{"formula": "Lu2MgRu", "sg": "P4/mmm", "xc": "DFT-r2SCAN", "E_form [eV/atom]": -0.38}
{"formula": "yttrium orthoaluminate", "sg": "#62", "case": "temperature: 300, grain: 20, mass of: Y, mass: 27.0", "xc": "Boltzmann equation in r2SCAN, with Y's mass set to 27", "directionally averaged κL at 300 K from the r2SCAN phonon BTE with one element's mass altered [W/m-K]": 15.31, "maximum directional κL at 300 K from the r2SCAN phonon Boltzmann transport equation with one element's mass modified [W/m-K]": 16.92, "smallest principal component of the lattice thermal conductivity tensor at 300 K from the Boltzmann transport equation with r²SCAN and a modified mass for one element [W/m-K]": 13.49, "κ_lat anisotropy ratio (max/min) at 300 K from the r2SCAN phonon BTE with mass substitution on a single element": 1.25, "r2SCAN BTE isotope-pure κph at T = 300 K, averaged over directions, with one element assigned a different mass [W/m-K]": 15.34, "r²SCAN BTE mode-averaged phonon linewidth normalized by frequency at 300 K with mass substitution on one element [%]": 1.0}
{"formula": "Cd2SbBF4", "sg": "#19", "xc": "an independent-particle absorption spectrum (r2SCAN+rVV10, shifted to HSE06's gap)", "birefringence at 589 nm": 0.298, "RI at 589 nm": 2.31, "calculated blueshift of the optical absorption onset from the electronic band gap [eV]": 0.15}
{"formula": "Cu3AsS4", "sg": "#31", "xc": "HSE06 with spin-orbit coupling", "calculated band gap [eV]": 0.94, "experiment": "band gap 1.24 eV"}
{"formula": "LiBa4Nb3O12", "sg": "#186", "xc": "at 0 K, r2SCAN+rVV10", "largest clamped electro-optic coefficient [pm/V]": 1.81, "clamped n³r along the optimal direction [pm/V]": 17.3, "maximum clamped EO figure of merit n³r/εr (εr in the field direction) [pm/V]": 0.50}
{"formula": "KNaHF", "sg": "#160", "xc": "r2SCAN+rVV10", "average volume per atom [Å^3/atom]": 16.1}
{"formula": "barium imide", "sg": "#160", "xc": "DFT-HSE06", "calculated band gap [eV]": 2.47}
{"formula": "Rb2HgSnSe4", "sg": "I-42m", "xc": "DFT-r2SCAN", "average volume per atom [Å^3/atom]": 31.2}
{"formula": "K2Pb2O3", "sg": "#199", "xc": "DFT-r2SCAN", "electronic contribution to the dielectric constant": 4.69, "frequency of the lowest Γ-point optical mode [cm-1]": 56, "highest zone-centre vibrational frequency including the LO shift [cm-1]": 618, "average frequency of the IR-active modes [cm-1]": 197}
{"formula": "AgHgGaTe3", "sg": "#9", "xc": "HSE06+D3", "calculated band gap [eV]": 0.75}
{"formula": "ordered Hf0.5Zr0.5", "sg": "#187", "xc": "PBEsol, Reuss's bound at 300 K", "Reuss-averaged bulk modulus at 300 K (PBEsol) [GPa]": 104}
{"formula": "Nb4CoP", "sg": "P4/mcc", "xc": "r2SCAN+rVV10", "E_form [eV/atom]": -0.47}
{"formula": "Ba2ScSbO6", "sg": "#225", "case": "element: Sb", "xc": "PBEsol, harmonic", "DFT-PBEsol per-axis ⟨u²⟩^(1/2) of Sb at T = 298 K [Å]": 0.049}
{"formula": "LiMgCuSi2", "sg": "#119", "xc": "DFT-r2SCAN", "magnetic moment per atom [Bohr magnetons per atom]": 0.00}
{"formula": "sodium antimony disulfide", "sg": "#6", "xc": "optB86b-vdW", "E_form [eV/atom]": -0.72}
{"formula": "ThGa3", "sg": "#221", "xc": "DFT-r2SCAN", "magnetic moment per atom [Bohr magnetons per atom]": 0.00}
{"formula": "SrPdSi", "sg": "#198", "xc": "DFT-r2SCAN", "solar absorptance of a flat surface [%]": 47, "−ε1/ε2 at 633 nm": 0.00, "power reflection coefficient at 633 nm [%]": 52, "luminous transmittance in daylight (10 nm film) [%]": 25}
{"formula": "SrNb6O", "sg": "P4/nmm", "xc": "r2SCAN+rVV10", "free-carrier plasma frequency along the direction where it is highest [eV]": 5.43, "plasma frequency anisotropy (ωp,max − ωp,min) [eV]": 3.81}
{"formula": "ordered Hf0.2Ti0.8N", "sg": "#166", "xc": "DFT (LDA)", "inverse absorption coefficient α⁻¹ at 30.4 nm from time-dependent density functional theory [nm]": 7.4, "inverse absorption coefficient α⁻¹ at 58.4 nm from time-dependent density functional theory [nm]": 5.5, "TDDFT reflectance at 30.4 nm [%]": 2.63, "TDDFT reflectance at 58.4 nm [%]": 22.8}
{"formula": "SnOF2", "sg": "#74", "xc": "DFT-HSE06", "calculated band gap [eV]": 3.45}
{"formula": "ScF3", "sg": "Pm-3m", "xc": "DFT-r2SCAN", "D_calc [g/cc]": 2.59, "energy above the convex hull of competing phases [meV atom⁻¹]": -4220, "cohesive energy of the solid [eV/atom]": 5.92, "experiment": "density 2.5 g/cm³, cohesive energy 5.86 eV per atom (heats of formation)"}
{"formula": "potassium hexaboride", "sg": "#221", "xc": "DFT-r2SCAN", "ω_max(Γ) without LO-TO splitting [cm-1]": 1229, "min. optical phonon freq. [cm-1]": 220, "RMS phonon frequency [cm-1]": 643}
{"formula": "RaNbO3", "sg": "#221", "xc": "DFT-r2SCAN", "smallest eigenvalue of the plasma frequency tensor [eV]": 4.55, "solar absorptance of a flat surface [%]": 40, "−ε1/ε2 at 633 nm": 2.55, "power reflection coefficient at 633 nm [%]": 69, "luminous transmittance in daylight (10 nm film) [%]": 98, "reflectance difference between polarizations at 633 nm [points]": 0}
{"formula": "niobium pentoxide", "sg": "#55", "xc": "DFT-HSE06", "calculated minimum direct band gap [eV]": 3.18, "D_calc [g/cc]": 5.17, "energy above the convex hull of competing phases [meV atom⁻¹]": 51, "experiment": "Nb2O5 (orthorhombic, Pbam): band gap 3.5 eV; Nb2O5 (phase not stated): density 4.55 g/cm³"}
{"formula": "LaCuAl3", "sg": "#107", "xc": "DFT-r2SCAN", "r2SCAN electron-phonon resistivity at 300 K in the lowest-resistivity direction [μΩ cm]": 12.61, "resistivity ratio of the least conductive to the most conductive direction at the r2SCAN level": 1.57, "r2SCAN electron-phonon resistivity at 77 K in the Ziman approximation [μΩ cm]": 1.99, "temperature coefficient of the phonon-limited resistivity at 300 K in r2SCAN [% per K]": 0.38, "Drude momentum relaxation time at T = 300 K calculated with r²SCAN [fs]": 18.3, "plasma energy ħω_p (r2SCAN) [eV]": 4.32}
{"formula": "Li5SbSe", "sg": "#123", "xc": "DFT-r2SCAN", "electron DOS mass [mₑ]": 0.42, "electron effective mass in the lightest direction [mₑ]": 0.43, "m*e along the heaviest axis [mₑ]": 0.45, "vertical energy gap from the conduction band edge to the next band up [eV]": 0.56, "valence-band DOS effective mass [mₑ]": 1.27, "effective hole mass mh* along the direction of smallest mass [mₑ]": 0.24}
{"formula": "Na2MgSnTe4", "sg": "#121", "xc": "an optimally tuned hybrid with spin-orbit coupling", "calculated band gap [eV]": 1.51}
{"formula": "LuBC", "sg": "#63", "xc": "r2SCAN+rVV10", "E_form [eV/atom]": -0.64}
{"formula": "tetragonal cesium silver bismuth bromide", "xc": "r2SCAN+rVV10", "average volume per atom [Å^3/atom]": 35.3}
{"formula": "Ca3Zr2TiO9", "sg": "Pnma", "xc": "DFT-r2SCAN", "average volume per atom [Å^3/atom]": 12.3}
{"formula": "r-boron nitride", "case": "gap: HSE06, wavelength: 589, thickness: 500", "xc": "DFT-r2SCAN", "calculated Kane energy EP of the lowest direct interband transition [eV]": 5.72}
{"formula": "GeBrCl", "sg": "Pc", "xc": "optB88-vdW", "D_calc [g/cc]": 3.65}